DFT (r2SCAN) predicts that hcp Cd (P63/mmc) (at 3 GPa) (remark: doubtful: the k-mesh, or the interpolation on it, may be too coarse) has a volume of 21 Å³ per atom. Measurements on Cd (P63/mmc) at ambient pressure find a volume of 21.59 Å³/atom (diffraction).

PET-OMat-S (machine-learned potential) predicts that WVPd4 (No. 123) has an elastic constant C44 of 94.21 GPa, a Poisson's ratio (Hill average) of 0.315, a longitudinal speed of sound in a polycrystal of 4.811 km/s, a transverse speed of sound in a polycrystal of 2.499 km/s and an elastic Debye temperature of 337.8 K.